Simulation summary

With r2SCAN, we obtain for La4O4BrCl3 [P4mm] a calculated bandgap energy of 4.46 eV. With HSE06, we obtain for Ta2O3BrCl3 [Cm] a calculated bandgap energy of 3.26 eV. With r2SCAN+rVV10, we obtain for LiBi [P4/mmm] a calculated bandgap energy of 0.00 eV. Experiment gives it a band gap of 0 eV (a metal, no gap). Calculations on ZnHf(BO3)2 [R-3] with HSE06 yield a calculated bandgap energy of 6.57 eV. Calculations on Ge3Ir2Te3 [R-3] (start: r²SCAN) with GW (G₀W₀@r2SCAN) yield a calculated bandgap energy of 0.96 eV. With DD-r2SCANH with spin-orbit coupling, we obtain for CaSnSe2 [R-3m] a calculated bandgap energy of 1.62 eV. Calculations on CsAuSi [Immm] with r2SCAN yield a calculated bandgap energy of 0.00 eV. Calculations on cubic perovskite BaSnO3 with GW (G₀W₀@r2SCAN) yield a calculated bandgap energy of 2.97 eV. As measured, it has a band gap of 2.99 eV (cubic perovskite, single crystal, 300 K, optical absorption). With an optimally tuned hybrid with spin-orbit coupling, we obtain for Li2HfN2 [P-3m1] a calculated bandgap energy of 3.04 eV. Calculations on Be3WN4 [Pmn2_1] with DD-r2SCANH with spin-orbit coupling yield a calculated bandgap energy of 4.52 eV. Calculations on Li2BaSnSe4 [I-42m] with HSE06 yield a calculated bandgap energy of 2.61 eV. Measurements on it find a band gap of 2.18 eV (powder). With HSE06, we obtain for NaSCN [Pnma] a calculated bandgap energy of 5.34 eV.